Crystal & Space group & Method & Remark & Magnetization M [μB per atom] & experimental value \\
\hline
ZnAl2GeSe6 & Pna21 & r2SCAN+rVV10 & - & 0.00 & - \\
CdOI$_2$ & P2$_1$/c, No. 14 & r2SCAN+rVV10 & - & 0.00 & - \\
ordered TiCo$_2$Sn$_{0.75}$Si$_{0.25}$ & I4/mmm, No. 139 & DFT-r2SCAN & - & 0.50 & - \\
FeGaO3 & P63/mmc & r2SCAN+U & - & 0.00 & FeGaO3 (orthorhombic Pc2_1n, Pna21): saturation moment per atom = 0.09 μB (ceramic, 5 K, vibrating sample magnetometry) \\
Mn$_5$AgGe$_4$ & P-3, No. 147 & DFT-r2SCAN & the magnetic order is undecided & 1.54 & - \\
Ru$_3$O$_4$ & C2/m, No. 12 & DFT-r2SCAN & - & 0.00 & - \\
BiAlO$_3$ & Pna2$_1$, No. 33 & DFT-r2SCAN & - & 0.00 & - \\
HfTaN$_3$ & Pnma, No. 62 & r2SCANh & - & 0.00 & - \\